| Crystal | Symmetry | Case | experiment | Method | Remark | Result |
|---|---|---|---|---|---|---|
| β-Ga2Se3 | - | (001) in-plane biaxial strain of +0.8% | unstrained Ga2Se3 (F-43m): refractive index = 2.7 (Wemple-DiDomenico fit to the index from reflectance below the gap); unstrained Ga2Se3 (phase not stated): electronic permittivity = 8.9 | PBEsol | doubtful | mean electronic relative permittivity 8.397; long-wavelength refractive index (mean over directions) 2.898 |
| SrZnOTe | P63mc | +1.5% biaxial strain in the (10-10) plane, other dimensions held | - | r2SCAN+D3(BJ)-ATM | - | mean electronic relative permittivity 5.412; long-wavelength refractive index (mean over directions) 2.326 |
| Ca2MgTeS2 | C2/c | - | - | r²SCAN | - | mean electronic relative permittivity 5.274; long-wavelength refractive index (mean over directions) 2.296 |
| monoclinic Mg4BiSbN6 | #8 | - | - | PBEsol | doubtful | mean electronic relative permittivity 6.610; long-wavelength refractive index (mean over directions) 2.571 |
| orthorhombic La2CdPbO4Br2 | #38 | - | - | PBEsol | - | mean electronic relative permittivity 4.844; long-wavelength refractive index (mean over directions) 2.201 |
| monoclinic Sr3WO6 | #12 | - | - | r2SCAN+D3(BJ)-ATM | - | mean electronic relative permittivity 3.922; long-wavelength refractive index (mean over directions) 1.980 |
| monoclinic Mg4GeSe2S3 | #8 | - | - | PBEsol | doubtful | mean electronic relative permittivity 10.75; long-wavelength refractive index (mean over directions) 3.279 |
| monoclinic Ca2Sb2O7 | #12 | - | - | AM05 | - | mean electronic relative permittivity 3.289; long-wavelength refractive index (mean over directions) 1.814 |
| rhombohedral ZrGe2N4 | #160 | - | - | PBEsol | doubtful | mean electronic relative permittivity 9.078; mean lattice thermal conductivity at 300 K 3.121 W/(m K); lattice thermal conductivity across the c axis at 300 K 3.209 W/(m K); lattice thermal conductivity along the c axis at 300 K 2.943 W/(m K); mean lattice thermal conductivity at 300 K with a single isotope of each element 3.135 W/(m K); long-wavelength refractive index (mean over directions) 3.013 |
| monoclinic Ba2BiBr | #12 | - | - | PBEsol | doubtful | mean electronic relative permittivity 8.186; long-wavelength refractive index (mean over directions) 2.861 |
| BaSrZnP2 | Cmc21 | - | - | PBEsol | doubtful | mean electronic relative permittivity 10.41; long-wavelength refractive index (mean over directions) 3.227 |
| rhombohedral CsAuBr6 | #148 | - | - | PBEsol | doubtful | mean electronic relative permittivity 9.044; long-wavelength refractive index (mean over directions) 3.007 |